{"compound": "As", "space_group": "Pm-3m", "method": "GGA-PBE", "magnetic moment [μB per atom]": 0.00}
{"compound": "orthorhombic Nb4AuCd intermetallic", "space_group": "Cmmm, orthorhombic", "method": "r²SCAN", "volume [Å³ per atom]": 18.1}
{"compound": "tetragonal lithium gold fluoride (LiAuF4)", "space_group": "P4/mcc, tetragonal", "method": "r²SCAN", "calculated band gap [eV]": 2.78}
{"compound": "rhombohedral AsHSi", "space_group": "R-3, rhombohedral", "method": "r2SCAN+rVV10", "energy above competing phases [meV/atom]": 40}
{"compound": "trigonal As2Cl3SbSe3", "space_group": "P31m, trigonal", "method": "r2SCAN+rVV10", "volume [Å³ per atom]": 30.3}
{"compound": "orthorhombic lutetium telluride (Lu2Te3)", "space_group": "Fddd, orthorhombic", "method": "r²SCAN", "density [g/cm³]": 7.31, "cohesive energy [eV/atom]": 4.65, "lab value": "density = 7.8 g/cm³ (orthorhombic, 298 K)"}
{"compound": "hexagonal LaCo2Ir3 intermetallic", "space_group": "P6/mmm, hexagonal", "method": "GGA-PBE", "formation energy [eV per atom]": -0.29}
{"compound": "monoclinic strontium lutetium tantalum oxide (Sr2LuTaO6)", "space_group": "P21/c, monoclinic", "method": "r²SCAN", "electronic permittivity by r2SCAN": 4.12}
{"compound": "hexagonal HfPt3 intermetallic", "space_group": "P63/mmc, hexagonal", "method": "GGA-PBE", "density [g/cm³]": 19.28, "energy above competing phases [meV/atom]": 31, "cohesive energy [eV/atom]": 6.80, "states at Fermi level [per eV per atom]": 0.17}
{"compound": "trigonal AlBr2LiS", "space_group": "P3m1, trigonal", "method": "r²SCAN", "calculated least direct gap [eV]": 2.37}
{"compound": "monoclinic cesium copper cobalt oxide (Cs3CuCoO5)", "space_group": "P21, monoclinic", "method": "the learned potential PET-OMATPES, at its own relaxed structure and not DFT's", "volume in a learned potential, at its own relaxed structure [Å³ per atom]": 21.88, "formation energy in a learned potential, at its own relaxed structures [eV per atom]": -1.249, "energy above rivals in a learned potential, at its own relaxed structures [meV per atom]": 49}
{"compound": "cubic lithium bismuth telluride (LiBiTe2)", "space_group": "Fd-3m, cubic", "method": "r2SCAN+rVV10", "calculated least direct gap [eV]": 1.82}
{"compound": "orthorhombic cerium palladium silicide (CePd3Si2)", "space_group": "Imma, orthorhombic", "method": "r²SCAN", "largest atomic moment [μB]": 1.13, "size of the spin polarisation at Fermi level [%]": 12}
{"compound": "monoclinic lithium yttrium molybdenum oxide (Li3YMo2O6)", "space_group": "C2/m, monoclinic", "method": "r2SCAN+U", "volume [Å³ per atom]": 10.9}
{"compound": "CaMnSi", "space_group": "P4/nmm", "method": "r²SCAN", "largest atomic moment [μB]": 3.75, "magnetisation [T]": 0.00, "lead of parallel spins over the best other order [meV per magnetic atom]": -298, "lab value": "ordered moment = 2.84 μB (powder, for Mn, neutron diffraction)"}
{"compound": "rhombohedral potassium scandium chromium oxide (K2ScCrO4)", "space_group": "R-3m, rhombohedral", "system": "double counting: following, kelvin: 600", "method": "PBEsol+DMFT at 600 K", "magnetic ions' share of the states at the poorer edge of the gap by DMFT, taken as 0 if there is no gap or a wide band sets it [%]": 80}
{"compound": "hexagonal scandium iridium boride (ScIr3B2)", "space_group": "P-62m, hexagonal", "method": "GGA-PBE", "volume [Å³ per atom]": 13.0}
{"compound": "tetragonal barium copper selenide (BaCu2Se2)", "space_group": "I4/mmm, tetragonal", "method": "r²SCAN", "density [g/cm³]": 6.52, "energy above competing phases [meV/atom]": 28, "cohesive energy [eV/atom]": 4.00}
{"compound": "trigonal C3Nb6Te5", "space_group": "P31m, trigonal", "method": "GGA-PBE", "calculated band gap [eV]": 0.00}
{"compound": "rhombohedral sodium actinium selenide (NaAcSe2)", "space_group": "R-3m, rhombohedral", "method": "HSE", "calculated least direct gap [eV]": 3.55}
{"compound": "tetragonal manganese gallium nitride (MnGaN2)", "space_group": "I-42d, tetragonal", "method": "r²SCAN", "magnetic moment [μB per atom]": 0.00}
{"compound": "triclinic Cl4I6O7S2", "space_group": "P1, triclinic", "method": "r2SCAN+D4", "calculated least direct gap [eV]": 1.93}
{"compound": "hexagonal sodium strontium phosphide (NaSrP)", "space_group": "P-62m, hexagonal", "method": "r²SCAN", "shear modulus [GPa]": 32, "Young's modulus [GPa]": 75}
{"compound": "monoclinic MnNi3CuGa intermetallic", "space_group": "C2, monoclinic", "method": "r²SCAN", "largest atomic moment [μB]": 3.56, "magnetisation [T]": 0.86, "size of the spin polarisation at Fermi level [%]": 46, "lead of parallel spins over the best other order [meV per magnetic atom]": 23}
{"compound": "Cs5K4As3", "space_group": "P-3m1", "method": "r2SCAN+rVV10", "magnetic moment [μB per atom]": 0.00}
{"compound": "CsCu4Se4", "space_group": "P21/m", "method": "r2SCAN+rVV10", "density [g/cm³]": 5.15, "energy above competing phases [meV/atom]": 48, "cohesive energy [eV/atom]": 3.54, "states at Fermi level [per eV per atom]": 0.60}
{"compound": "orthorhombic potassium tin iodide (KSnI3)", "space_group": "Cmcm, orthorhombic", "method": "r²SCAN", "magnetic moment [μB per atom]": 0.00}
{"compound": "NbCoSn", "space_group": "F-43m", "method": "r²SCAN", "density [g/cm³]": 8.62, "energy above competing phases [meV/atom]": -157, "cohesive energy [eV/atom]": 5.11, "lab value": "density = 8.51 g/cm³ (half-Heusler, polycrystal, 99.86% dense, spark plasma sintered, Archimedes)"}
{"compound": "tetragonal AsSU", "space_group": "I4/mmm, tetragonal", "method": "r²SCAN", "remark": "the magnetic order is undecided", "largest atomic moment [μB]": 2.38, "magnetisation [T]": 0.47, "size of the spin polarisation at Fermi level [%]": 83, "lead of parallel spins over the best other order [meV per magnetic atom]": 1, "lab value": "AsSU (P4/nmm): ordered moment = 1.24 μB (for U, 4 K, neutron powder diffraction), saturation moment per atom = 0.39 μB (4.2 K, spontaneous moment from easy-axis magnetisation)"}
{"compound": "rhombohedral cerium cobalt boride (Ce2Co5B2)", "space_group": "R-3m, rhombohedral", "method": "GGA-PBE", "magnetic moment [μB per atom]": 0.00}
{"compound": "tetragonal rubidium rhodium phosphide (RbRh2P2)", "space_group": "I4/mmm, tetragonal", "method": "r²SCAN", "formation energy [eV per atom]": -0.85}
{"compound": "triclinic MgSO3·5H2O", "space_group": "P1, triclinic", "system": "ISPIN = 1", "method": "r2SCAN+rVV10", "density [g/cm³]": 1.86, "cohesive energy [eV/atom]": 3.86}